Simulation summary

At the PET-MAD-S 1.6 (machine-learned potential) level, Li2La2Sn3Se10 [I4/mmm] (at 4 GPa) shows a volume of 23 Å³ per atom.
According to DFT (PBEsol), Nb2CN [P3m1] has a volume of 11 Å³ per atom.
According to SevenNet-0 (machine-learned potential), trigonal AlSc2N3 [#164] (uniaxial strain ε = +2.4% along [0001]) has a volume of 11 Å³ per atom.
At the DFT (PBEsol) level, tetragonal Si2GeSn [#115] ((110) biaxial strain, ε = +1%) shows a volume of 24 Å³ per atom.
According to DFT-LDA, monoclinic AlBN2 [#8] ((100) biaxial strain, ε = -1.6%) has a volume of 9 Å³ per atom.
At the DFT (PBEsol) level, rhombohedral AlIn4P5 [#160] (uniaxial strain ε = +2% along [0001]) shows a volume of 25 Å³ per atom.
At the DFT (PBEsol) level, orthorhombic barium metaplumbate (BaPbO3) [#74] (initial space group C2/m) shows a volume of 16 Å³ per atom. As measured, it has a volume of 15.44 Å³/atom (diffraction).
According to DFT (PBEsol), tetragonal MoCrO6 [#99] has a volume of 13 Å³ per atom.